DFT results

Experimentally, AsPO4 (Pnma) has a volume of 12.71 Å³/atom (diffraction). When AsPO4 (space group Pnma, No. 62) is calculated with HSE06+D3, the mean atomic volume is 12 Å^3/atom.
We ran r²SCAN on Y5AlSe4 (space group I4/m, No. 87) and found that its mean atomic volume is 25 Å^3/atom.
We ran r2SCAN+U on BaMn2O4 (space group Pbcn) and found that its mean atomic volume is 14 Å^3/atom.
When BaTiOF4 (Pbcm) is measured, the volume is 14.02 Å³/atom (diffraction). When BaTiOF4 (space group Pbcm, No. 57) is calculated with r²SCAN, the mean atomic volume is 14 Å^3/atom.
Experimentally, PbFe2(AsO4)2(OH)2 (C2/m) has a volume of 11.50 Å³/atom (diffraction). We ran r2SCAN+U on PbFe2(AsO4)2(OH)2 (space group C2/m, No. 12) and found that its mean atomic volume is 12 Å^3/atom.
We ran HSE06 on CsCoF6 (space group R-3m, No. 166) and found that its mean atomic volume is 19 Å^3/atom.
We ran r²SCAN on ordered CaW0.5Mo0.5O4 (space group I-4, No. 82) and found that its mean atomic volume is 13 Å^3/atom.
When Y5AsSe4 (space group Immm, No. 71) is calculated with r²SCAN, the mean atomic volume is 24 Å^3/atom.
We ran PBEsol on Ti3Zn2Al2 (space group Cmmm, No. 65) and found that its mean atomic volume is 15 Å^3/atom.
When Au2Be (space group I4/mmm, No. 139) is calculated with optB86b-vdW, the mean atomic volume is 14 Å^3/atom.
When Mg2VF6 (space group P42/mnm, No. 136) is calculated with r2SCAN+U, the mean atomic volume is 11 Å^3/atom.
Experimentally, ZrNiSn (F-43m) has a volume of 18.91 Å³/atom (diffraction). We ran r²SCAN on half-Heusler zirconium nickel stannide and found that its mean atomic volume is 19 Å^3/atom.
We ran r2SCAN+D4 on C6H10S (space group C2/c, No. 15) and found that its mean atomic volume is 10 Å^3/atom.
When ScTe2 (space group Immm) is calculated with r2SCAN+rVV10, the mean atomic volume is 27 Å^3/atom.
Experimentally, GeSe (Pnma) has a volume of 22.57 Å³/atom (diffraction). We ran r2SCAN+rVV10 on rhombohedral germanium(II) selenide and found that its mean atomic volume is 23 Å^3/atom.
When Ag2BeSnS4 (space group I-42m, No. 121) is calculated with r2SCAN+rVV10, the mean atomic volume is 21 Å^3/atom.